{"formula": "Mn1 Ti3", "sg": "#225", "xc": "r²SCAN+rVV10", "modulus of rigidity (G) [GPa]": 53, "Young modulus [GPa]": 133}
{"formula": "BaSr4", "sg": "R-3m", "xc": "r2SCAN", "E_f [eV per atom]": -0.01}
{"formula": "RbLi2P", "sg": "Pmmn", "xc": "the Bethe-Salpeter equation for an X-ray absorption spectrum (on r²SCAN's bands)", "X-ray absorption cross section at the first maximum of the phosphorus K edge from the Bethe–Salpeter equation [Mb]": 0.18}
{"formula": "Ga1 O6 Sb1 Sr2", "sg": "#87", "case": "(110)-oriented surface", "xc": "r2SCAN", "γ_surf [J/m2]": 1.39}
{"formula": "La1 Li1 Se2", "sg": "#166", "xc": "r2SCAN", "modulus of rigidity (G) [GPa]": 19, "Young modulus [GPa]": 48}
{"formula": "B6 In1 La4 Ni2", "sg": "#166", "xc": "PBEsol", "E_f [eV per atom]": -0.52}
{"formula": "Sn2 Te3 Tl1", "sg": "#71", "xc": "r²SCAN+rVV10", "modulus of rigidity (G) [GPa]": 16, "Young modulus [GPa]": 42}
{"formula": "Na1 S2 Sc1", "sg": "#166", "xc": "r2SCAN", "E_f [eV per atom]": -2.02}
{"formula": "O6 Sn3 W1", "sg": "#173", "xc": "r²SCAN+rVV10", "bulk modulus B [GPa]": 39}
{"formula": "Al1 Mn3 V2", "sg": "#65", "xc": "r2SCAN", "modulus of rigidity (G) [GPa]": 85, "Young modulus [GPa]": 200}
{"formula": "corundum-type Mg₄Ta₂O₉", "xc": "a calculation of effective masses (r²SCAN on HSE06's structure, without spin-orbit coupling)", "energy separation between the CBM and the opposite-spin conduction band edge [eV]": 0.00, "energy separation to the next conduction band at the CBM [eV]": 0.64, "closest approach in energy of the top valence band to the next lower band around the VBM [eV]": 0.00, "smallest principal effective mass of holes [mₑ]": 2.71, "hole effective mass in the heaviest direction [mₑ]": 6.66, "splitting between the spin-up and spin-down valence band maxima [eV]": 0.00}
{"formula": "Hf2 Hg1", "sg": "#139", "xc": "r2SCAN", "average volume per atom [Å³ per atom]": 21.5}
{"formula": "Al1 Co1 Fe2", "sg": "#216", "xc": "r2SCAN", "hyperbolic bandwidth [eV]": 0.00, "chroma in the L*a*b* color space": 5, "CIELAB L*": 80.5, "a*": -3, "b* color value (+ yellow, − blue)": 4, "minimum plasma energy over polarizations [eV]": 6.35}
{"formula": "Bi2CuO4", "sg": "P4/ncc", "xc": "r2SCAN", "ρ_calc [g/cm³]": 8.58, "decomposition energy (negative if stable) [meV atom⁻¹]": -25, "cohesion energy [eV per atom]": 3.97, "lab value": "density = 8.64 g/cm³ (kusachiite, X-ray density)"}
{"formula": "Nb3 S6 Te2 W1", "sg": "#44", "xc": "rev-vdW-DF2", "ρ_calc [g/cm³]": 6.02, "decomposition energy (negative if stable) [meV atom⁻¹]": 82, "DOS(EF) [per eV per atom]": 0.61}
{"formula": "As2 Se1 Te2", "sg": "#166", "xc": "HSE06", "theoretical smallest direct gap [eV]": 0.92, "theoretical band gap with SOC [eV]": 0.64, "lab value": "As2 Se1 Te2 (amorphous): optical gap = 0.89 eV (optical absorption edge)"}
{"formula": "Ba1 O3 Zn2", "sg": "#71", "case": "gap: HSE06, wavelength: 589, thickness: 500", "xc": "an independent-particle absorption spectrum (r²SCAN, shifted to HSE06's gap)", "theoretical optical absorption edge minus bandgap [eV]": 0.60, "refractive index at 589 nm": 2.05, "birefringence Δn at 589 nm": 0.009}
{"formula": "rock-salt ScBi", "xc": "r²SCAN with spin-orbit coupling", "signed inversion gap at the r2SCAN level (positive if normal, negative if inverted) [eV]": -1.10}
{"formula": "C3 Nb4 Si1", "sg": "#194", "xc": "r²SCAN+rVV10", "theoretical E_gap [eV]": 0.00}
{"formula": "Cu1 Ti1 W1", "sg": "#129", "xc": "r²SCAN, with independent particles", "imaginary part of the film's refractive index at 248 nm": 3.13, "thin-film refractive index (n) at λ = 248 nm": 2.50}
{"formula": "chalcopyrite ZnSiP2", "sg": "I-42d", "xc": "r²SCAN+rVV10", "ρ_calc [g/cm³]": 3.44, "decomposition energy (negative if stable) [meV atom⁻¹]": -161, "cohesion energy [eV per atom]": 3.80, "lab value": "density = 3.39 g/cm³ (X-ray)"}
{"formula": "O8 Sr2 Ti3", "sg": "#12", "xc": "r²SCAN+U", "bulk modulus B [GPa]": 129}
{"formula": "AuAlTe2", "sg": "Ibam", "case": "bands: hse06, direction: fastest, kelvin: 300, field: 100, length: 50, screening: 0.00405", "xc": "ensemble Monte Carlo (on r²SCAN's valleys corrected by HSE06, with an input set by hand)", "remark": "with an input chosen by hand", "average electron velocity over the first 50 nm at 100 kV/cm [10⁷ cm/s]": 2.29, "MC-simulated electron mobility μn along the applied field [cm²/(V s)]": 2100}
{"formula": "Fe4 O5", "sg": "#63", "xc": "HSE06, on the structure from r²SCAN+U, of the electrons alone, at long wavelengths", "linear birefringence": 0.229, "real part of the refractive index": 2.653}
{"formula": "Mg3 Mo1 N4", "sg": "#31", "xc": "r2SCAN", "phonon thermal conductivity κph in the direction where it is highest, from the Boltzmann equation with r2SCAN at 300 K [W/m·K]": 42.95}
{"formula": "marcasite-type RuSb₂", "sg": "#58", "xc": "r2SCAN", "E_f [eV per atom]": -0.29, "lab value": "formation enthalpy = -50.39 kJ/mol (powder, high-temperature direct synthesis calorimetry)"}
{"formula": "Ga3 Nd2 Zn2", "sg": "#63", "case": "spin-orbit: if heavy", "xc": "r2SCAN", "phonon-limited resistivity at 300 K along the most conductive direction (r2SCAN, with any spin-orbit correction) [uOhm cm]": 25.95, "ratio of worst-direction to best-direction resistivity in r2SCAN, after any SOC correction": 1.83, "phonon-limited resistivity at 77 K from the Ziman formula (r2SCAN, including any spin-orbit correction) [uOhm cm]": 7.23, "r2SCAN phonon-limited temperature coefficient of resistivity α at 300 K with any correction for spin-orbit coupling [% per K]": 0.347, "Drude momentum relaxation time of electrons at 300 K in r2SCAN, with any spin-orbit coupling correction included [fs]": 7.0, "bare plasma frequency from the r2SCAN functional, after any correction for spin-orbit effects [eV]": 4.39}
{"formula": "LiNbO3-type ZnSnO3", "sg": "R3c", "xc": "r2SCAN", "phonon thermal conductivity κph in the direction where it is highest, from the Boltzmann equation with r2SCAN at 300 K [W/m·K]": 8.65}
{"formula": "STAS (Sr₃Al₃TaSi₂O₁₄)", "xc": "r²SCANh", "remark": "without LO-TO splitting", "maximum zone-center phonon frequency (no LO-TO splitting) [1/cm]": 1013}
{"formula": "Ge1 Te2", "sg": "#14", "case": "temperature: 900, bands: hse06, carriers: holes, doping: 19", "xc": "strained cells' stresses (r²SCAN+rVV10)", "longitudinal (P-wave) modulus fed into AMSET [GPa]": 24}
{"formula": "Bi2 Sb2 Se3 Te3", "sg": "#160", "xc": "HSE06", "theoretical smallest direct gap [eV]": 0.54}
{"formula": "LTO La₂NiO₄", "xc": "r²SCAN+U, with HSE06's ε∞", "εs": 30.5}